Calculations on intermetallic LaAgMg3In2 in P-4m2, #115 with TM yield a cell volume per atom of 24.4 Å³/atom. With HSE, we obtain for WH (tungsten hydride) in P63/mmc, #194 (-3% biaxial strain in the (0001) plane) a density of states N(E) averaged over approximately E_F ± 0.2 eV of 0.284 states/eV per atom, a ⟨v_F⟩ of 5.021 10⁵ m/s, an E_strain of 32.98 meV per atom and an average in-plane normal stress (+ tensile, − compressive) of -21.52 GPa. With r2SCAN50, we obtain for In3Al2As5 (indium aluminum arsenide) in R3m, #160 (+3% uniaxial strain along [0001]) a theoretical minimum direct band gap of 3.089 eV, an E_strain of 9.102 meV per atom and a uniaxial stress (tension positive) of 3.850 GPa. Calculations on Ca4Pt2FeNiN2 in I4/mmm, #139 (+1.6% biaxial strain in the (001) plane) with r2SCAN+rVV10 yield a magnetization M of 0.20 Bohr magnetons per atom. With LDA (VWN), we obtain for intermetallic Fe3PbSn2 in P6/mmm, #191 (remark: not the ground state) a magnetization M of 0.85 Bohr magnetons per atom. With BLYP, we obtain for InTaO4 (indium tantalum oxide) in Cmmm, #65 (+3% shear strain between [010] and [100]) an E_strain of 0.983 meV per atom and a τ_shear of 0.798 GPa. Calculations on BaCoRhGe2 (barium cobalt rhodium germanide) in I-4m2, #119 with GGA-PBEsol yield a formation energy per atom of -0.57 eV per atom. Calculations on NbN in Cm with GGA-PBEsol yield a density of states N(E) averaged over approximately E_F ± 0.2 eV of 0.393 states/eV per atom, a ⟨v_F⟩ of 2.577 10⁵ m/s, a directionally averaged bare plasma frequency of 2.668 eV and a directionally averaged resistivity–mean free path product of 22.39 10⁻¹⁶ Ω m². Experimentally, NbN (Fm-3m) has a plasma energy of 10.6 eV (film, ellipsometry).